| formula | symmetry | case | method | remark | result | expt. |
|---|---|---|---|---|---|---|
| TiAu2Al | No. 225 | - | DFT (r2SCAN) | - | calculated band gap 0.00 eV | - |
| Zn5Se4Te | R3m | - | DFT-PBEsol | - | mean atomic volume 23.4 Å3/atom | - |
| WPt2 | Immm | at 8 GPa | DFT-PBEsol | - | frequency of the lowest Γ-point optical mode (negative values denote imaginary frequencies) 117.8 cm^-1 | - |
| YSc2In3Te6 | No. 12 | - | SevenNet-0 (machine-learned potential) | - | bulk modulus B_0 29 GPa | - |
| scheelite ScVO4 | - | - | r2SCAN+D3(BJ) | without LO-TO splitting | top zone-centre optical mode 844 cm^-1 | highest zone-centre phonon = 826.1 cm⁻¹ (powder, Raman) |
| KSrCO3F | No. 187 | - | rSCAN | - | calculated band gap 4.71 eV | optical gap = 6.36 eV (single crystal, UV transmission cut-off wavelength) |
| ordered Al0.5Ga0.5N | No. 160 | - | hybrid DFT (HSE06) | - | mean atomic volume 10.9 Å3/atom | - |
| Ba4RhAsBrCl | No. 10 | uniaxial strain ∥ [010]: +1% | PBEsol0 | - | calculated band gap 1.91 eV | - |
| wurtzite GaAs | P63mc | -3% biaxial strain in the (11-20) plane | DFT-PBEsol | - | frequency of the lowest Γ-point optical mode (negative values denote imaginary frequencies) 43.53 cm^-1 | - |
| Hf2TiSe3Te3 | No. 156 | - | rVV10 | - | formation energy per atom -0.97 eV atom⁻¹ | - |
| CaInCl3 | No. 63 | - | DFT (r2SCAN) | without LO-TO splitting | top zone-centre optical mode 251 cm^-1 | - |
| TaMoCuPt | No. 47 | - | DFT-PBEsol | - | frequency of the lowest Γ-point optical mode (negative values denote imaginary frequencies) 112.2 cm^-1; e-ph coupling constant 0.723; conduction-electron mean free path at 300 K 3.687 nm | - |
| CsRbCaF4 | I4mm | - | PET-MAD-S 1.6 (machine-learned potential) | - | frequency of the lowest Γ-point optical mode (negative values denote imaginary frequencies) 52.54 cm^-1 | - |
| ordered Mg0.25Zn0.75Se | No. 215 | - | HISS+SOC | - | calculated direct gap E_g,dir 2.937 eV; directional harmonic mean hole mass ⟨1/m_h*⟩⁻¹ 0.337 m_0; Voigt–Reuss–Hill shear modulus 27.00 GPa; Young's modulus (Voigt–Reuss–Hill average) 70.87 GPa; elastic stiffness coefficient c11 85.48 GPa; elastic stiffness coefficient c12 51.61 GPa | - |
| rhombohedral Sb | - | +3% equibiaxial strain in (10-10), other strain components zero | PET-OMAD-S (machine-learned potential) | - | frequency of the lowest Γ-point optical mode (negative values denote imaginary frequencies) 92.17 cm^-1 | - |
| ordered NaMgSb0.5P0.5 | No. 99 | 1/1 SL | DFT-PBEsol | - | directional harmonic mean hole mass ⟨1/m_h*⟩⁻¹ 0.462 m_0; Voigt–Reuss–Hill shear modulus 19.56 GPa; Young's modulus (Voigt–Reuss–Hill average) 49.16 GPa; max. Γ phonon freq. (computed cell) 316.9 cm^-1; Poisson's ratio (Voigt–Reuss–Hill average) 0.257; polycrystalline longitudinal elastic wave velocity v_l 4.577 km/s | - |
| NbPd4 | I4/m | - | MS2 | doubtful: it includes the strain energy of another functional's geometry | formation energy per atom -0.37 eV atom⁻¹ | - |
| Y2Au2Al | No. 65 | - | hybrid DFT (HSE06) | - | formation energy per atom -0.78 eV atom⁻¹ | - |
| NbRu3 | No. 25 | with the lattice vectors of MoRu3 | OFR2 | - | N(E) within ~0.2 eV of E_F 1.097 states/eV per atom; mean magnitude of the group velocity on the Fermi surface 3.677 10⁵ m/s | - |
| Mg2ZnO3 | No. 164 | - | SevenNet-0+D3(BJ) (machine-learned potential) | - | mean atomic volume 9.5 Å3/atom | - |
| Mg2ScCu | F-43m | - | AM05+SOC | - | formation energy per atom -0.05 eV atom⁻¹ | - |
| ordered Ga0.5In0.5As0.5Sb0.5 | No. 25 | - | DFT (r2SCAN) | - | theoretical density 5.516 g/cc; mean distance to the closest neighbouring atom 2.591 Å; lattice parameter along the a axis 4.299 Å; cell parameter along the b axis 4.338 Å; length of lattice vector c 6.154 Å; average distance from the In site to its 4 nearest neighbors 2.721 Å | - |
| CdZn5STe3Se2 | No. 8 | - | Stillinger-Weber (force field) | - | mean atomic volume 25.8 Å3/atom | - |
| NaNbF6 | Fm-3m | on the lattice of InNbF6 | hybrid DFT (HSE06) | - | calculated direct gap E_g,dir 7.750 eV | - |
| ordered Mg0.5Cd0.5S0.5Se0.5 | No. 156 | +3% equibiaxial strain in (0001), other strain components zero | TASK | - | calculated direct gap E_g,dir 2.752 eV | - |
| TaNi5 | No. 65 | - | DFT-PBEsol | - | Debye temperature from elastic constants 439.4 K | - |
| Ti2AgAl3 | No. 65 | - | DFT-PBEsol | - | frequency of the lowest Γ-point optical mode (negative values denote imaginary frequencies) 119.7 cm^-1; e-ph coupling constant 0.190; conduction-electron mean free path at 300 K 9.434 nm | - |
| InSbS4 | No. 10 | - | rVV10 | - | formation energy per atom -0.36 eV atom⁻¹ | - |
| Al6P2AsSb3 | No. 156 | with the lattice vectors of Ga6P2AsSb3 | GW (G0W0 from r2SCAN) | - | calculated direct gap E_g,dir 1.403 eV | - |
| TaZnGaGe | No. 119 | - | HISS | - | Debye temperature from elastic constants 388.1 K | - |
| HfS3 | No. 11 | +3.6% shear deformation between [100] and [010] | MACE-MPA-0+D3(BJ) (machine-learned potential) | - | frequency of the lowest Γ-point optical mode (negative values denote imaginary frequencies) 64.91 cm^-1 | - |
| AuAgSn4 | P2/m | - | DFT (r2SCAN) | without LO-TO splitting | top zone-centre optical mode 136 cm^-1 | - |